[r2SCAN+D3(BJ)] C10H16N2S2 [P-1], at 1 GPa: harmonic average of the effective mass of holes over crystal directions = 1.619 m0
[DFT-PBEsol] Al6PAs2Sb3 [P1], at the lattice parameters of Ga6PAs2Sb3 (remark: doubtful: it relaxed to a cell whose proportions differ from the given one's by over 8%): harmonic average of the effective mass of holes over crystal directions = 0.235 m0
[DFT-PBEsol] InVO4 [I41/a], +3% shear strain between [100] and [001] (remark: doubtful): harmonic average of the effective mass of holes over crystal directions = 1.857 m0
[vdW-DF-C09] α-alane (aluminum trihydride), under 5 GPa pressure: harmonic average of the effective mass of holes over crystal directions = 0.928 m0
[DFT-PBEsol] BePb5S3Se3 [P3m1]: harmonic average of the effective mass of holes over crystal directions = 0.778 m0
[DFT-PBEsol] α-silver antimony disulfide [C2/c] (remark: doubtful): harmonic average of the effective mass of holes over crystal directions = 0.896 m0
[SCAN] orthorhombic KCNS, under uniaxial strain of +1% in the [100] direction (remark: doubtful): harmonic average of the effective mass of holes over crystal directions = 1.465 m0
[r2SCAN+D3(BJ)] C2N2S [Pbca], +3% biaxial strain parallel to (100), zero out-of-plane strain: harmonic average of the effective mass of holes over crystal directions = 5.075 m0, E_strained − E_unstrained = 2.192 meV/atom, mean in-plane stress (negative in compression) = 0.623 GPa
[SOGGA] AlKTe2 [P4_2/m], (001) biaxial strain, ε = +3%: harmonic average of the effective mass of holes over crystal directions = 0.888 m0, E_strained − E_unstrained = 2.745 meV/atom, mean in-plane stress (negative in compression) = 0.307 GPa
[vdW-DF3-opt1] wurtsalt ZrZnN2 [P3m1]: harmonic average of the effective mass of holes over crystal directions = 0.460 m0
[DFT-r2SCAN] Ba4SiGe3N8 [P-4]: harmonic average of the effective mass of holes over crystal directions = 1.431 m0
[DFT-PBEsol] InLaS2 [R-3m], under 1 GPa pressure: harmonic average of the effective mass of holes over crystal directions = 0.337 m0
[DFT-PBEsol] Cs2GeCl5Br [I4mm] (remark: doubtful): harmonic average of the effective mass of holes over crystal directions = 1.349 m0
[DFT-r2SCAN] La2SrS2F4 [I4/mmm]: harmonic average of the effective mass of holes over crystal directions = 0.665 m0, shear modulus (VRH average) = 47.65 GPa, Hill-averaged Young's modulus = 122.0 GPa, C11 = 159.4 GPa, C12 = 55.74 GPa
[LAK] Bi2O2Se [I4/mmm], +0.75% uniaxial strain along [100]: harmonic average of the effective mass of holes over crystal directions = 0.563 m0, E_strained − E_unstrained = 0.382 meV/atom, uniaxial tensile stress (negative in compression) = 0.917 GPa [experiment: unstrained Bi2O2Se (I4/mmm): hole mass = 2.41 m_e (single crystal, longitudinal, ARPES)]
[rev-vdW-DF2] BP [P63/mmc], +1.5% biaxial strain in the (0001) plane: harmonic average of the effective mass of holes over crystal directions = 0.356 m0, E_strained − E_unstrained = 10.90 meV/atom, mean in-plane stress (negative in compression) = 6.601 GPa